First-principles data

## orthorhombic GdY₂Zn₆Al₆ in Fmmm
HSE06 hybrid DFT results
atomic volume: 18.6 A^3/atom

## monoclinic Sr₅CaO₆ in C2/m
HSE06 hybrid DFT results
atomic volume: 16.7 A^3/atom

## monoclinic Cd₂Ga₂Sn₃ in C2/c, P1̄ site ordering, fraction of unlike pairs = 75%
PET-OMAD-S (machine-learned potential) results
atomic volume: 23.5 A^3/atom

## rhombohedral Al₃SbO₇ in R3m
PBEsol+D3(BJ) results
atomic volume: 11.1 A^3/atom

## Ti4CoCu3 in I4mm, -1.6% biaxial strain in the (001) plane
SevenNet-l3i5 (machine-learned potential) results
atomic volume: 14.0 A^3/atom

## cubic PbTi₂SnO₆ in Fm3̄m, pressure: 8 GPa
DFT (PBEsol) results
atomic volume: 11.5 A^3/atom

## triclinic Ga₃Al₅N₈ in P1, P1 site ordering, fraction of unlike pairs = 58%
r2SCAN meta-GGA results
atomic volume: 10.8 A^3/atom

## cubic CaZrPb₂O₆ in F4̄3m
HSE06 hybrid DFT results
atomic volume: 14.4 A^3/atom

## TiVCSi in P-3m1
DFT (PBEsol) results
atomic volume: 11.8 A^3/atom

## TaWS2Se2 in P-3m1
DFT-LDA results
atomic volume: 19.0 A^3/atom

## monoclinic LiH₃O₂ in C2/m, +0.75% (001) biaxial strain
DFT-LDA results
atomic volume: 6.8 A^3/atom
observed: unstrained LiH3O2 (C2/m): volume 7.59 Å³/atom (diffraction)

## cubic Cs₂NaSbBr₆ in Fm3̄m
PET-MAD-S 1.6+D3(BJ) (machine-learned potential) results
atomic volume: 35.7 A^3/atom